DFT results

- c-BP: PBEsol volume 11.5 Å³/atom [measured: volume 11.68 Å³/atom (diffraction)]
- trigonal MoSiGe (space group P3212, No. 153), under an applied pressure of 9 GPa: HSE06 change in volume -3.860 %
- rhombohedral NbMoCN (space group R3m, No. 160), under an applied pressure of 10 GPa: LDA density of states within about 0.2 eV of the Fermi level 0.438 states/eV per atom, mean Fermi velocity 5.100 10⁵ m/s
- Hf2PdN (space group R3m): r2SCAN+rVV10 density of states within about 0.2 eV of the Fermi level 0.584 states/eV per atom, mean Fermi velocity 3.063 10⁵ m/s
- tetragonal Rb2HfIBr5 (space group I4mm, No. 107): PET-OMAD-S (machine-learned potential) (remark: without LO-TO splitting) highest zone-center phonon 196 cm-1
- Hf3TaPd2Si4 (space group Cm): optB88-vdW (remark: doubtful: it includes the strain energy of another functional's geometry) energy of mixing from Hf2PdSi2 and Ta2PdSi2 in the Immm structure -6.188 meV/atom
- trigonal ordered Ga0.625Al0.375N (space group P3m1, No. 156): r2SCAN lattice constant a 3.154 Å, lattice constant c 20.46 Å, density 5.104 g/cm³, mean distance to the nearest neighbour 1.915 Å
- trigonal ZnGeS2 (space group P3m1, No. 156): revM06 calculated band gap 3.42 eV
- tetragonal CsRb2Au3 (space group P4/mmm, No. 123): PBEsol volume 33.8 Å³/atom
- cubic NaRbTe (space group F-43m, No. 216): WC elastic constant C11 25.64 GPa, elastic constant C12 9.55 GPa, elastic constant C44 -0.65 GPa
- orthorhombic Rh3Pd3Zn3InGa2 (space group Cmm2, No. 35): HSE06 density of states within about 0.4 eV of the Fermi level 0.257 states/eV per atom, energy of mixing from RhPdZnGa and RhPdZnIn in the P4mm structure 16.97 meV/atom
- monoclinic Cu3In2GaTe6 (space group Cm, No. 8): PBEsol+D3 (remark: doubtful: it includes the strain energy of another functional's geometry) energy of mixing from CuGaTe2 and CuInTe2 in the R3m structure -0.606 meV/atom
- rhombohedral Nb2CuC (space group R-3m, No. 166): HSE06 bulk modulus 170 GPa
- chalcopyrite AgAlTe2: PET-OMat-S (machine-learned potential) mean lattice thermal conductivity at 300 K 1.439 W/(m K), lattice thermal conductivity across the c axis at 300 K 1.482 W/(m K), lattice thermal conductivity along the c axis at 300 K 1.353 W/(m K), mean lattice thermal conductivity at 300 K with a single isotope of each element 1.443 W/(m K)
- rhombohedral COS (space group R3m, No. 160), under an applied pressure of 3 GPa: r2SCAN+rVV10 calculated smallest direct gap 4.670 eV
- sphalerite (ZnS), +1% biaxial strain in (111), no Poisson relaxation: PET-OMat-S (machine-learned potential) energy relative to the unstrained cell 2.100 meV/atom, mean in-plane stress, positive in tension 1.627 GPa